DFT results

Crystal	Space group	System	Theory	Remark	Result	measured
AgSeO3	P21/m	-	PBEsol+D3(BJ)	doubtful: it includes the strain energy of another functional's geometry	formation energy -0.44 eV/atom	-
yttrium tantalum oxide (Y3TaO7)	Cmcm	-	r2SCAN	-	hole mass (harmonic mean over directions) 1.733 m_e	-
Pb2Sn2MgS5	R3m	at 2 GPa	r2SCAN	-	change in volume -3.028 %	-
intermetallic Co6PdNi5	Immm	-	PBEsol	-	density of states within about 0.4 eV of the Fermi level 1.177 states/eV per atom; spin polarisation near the Fermi level -70.92 %; largest spin moment on one atom 1.706 μB	-
intermetallic Sr5Ag	P4/mmm	-	r2SCAN	-	volume 46.5 Å³/atom	-
intermetallic Co3Cu5	P4/mmm	-	HSE06	doubtful: it includes the strain energy of another functional's geometry	formation energy 0.06 eV/atom	-
indium gallium thallium selenide (InGa3Tl4Se8)	P3m1	+0.5% biaxial strain in the (0001) plane	rev-vdW-DF2	-	energy relative to the unstrained cell 0.263 meV/atom; mean in-plane stress, positive in tension 0.341 GPa	-
B19 TiAu	Pmma	-1.5% uniaxial strain along [010]	r2SCAN	-	lattice constant a 4.617 Å; lattice constant b 2.939 Å; lattice constant c 4.959 Å; density 12.08 g/cm³; mean distance to the nearest neighbour 2.831 Å; shortest distance from Au to its first shell of neighbours 2.831 Å	TiAu (orthorhombic Pmma): a = 4.622, b = 2.914, c = 4.897 Å (5 K, neutron powder diffraction, on the paper's own axes)